Calculated properties

Calculations on rhombohedral NbRu3Si4 in R3 (same cell size and shape as NbCo3Si4) with DFT (r2SCAN) yield a computed band gap of 0.00 eV. Calculations on orthorhombic In2BN2P in Imm2 with EV93 yield a computed band gap of 0.25 eV. Calculations on trigonal SnSi7 in P3m1 (uniaxial [1-100] strain of -1.6%) with GFN1-xTB (tight binding) yield a computed band gap of 0.00 eV. Experiment gives ZnAl2Se4 (I-4) a band gap of 3.52 eV (13 K, optical energy gap). With DFT (r2SCAN), we obtain for ZnAl2Se4 in I-42m a computed band gap of 2.69 eV.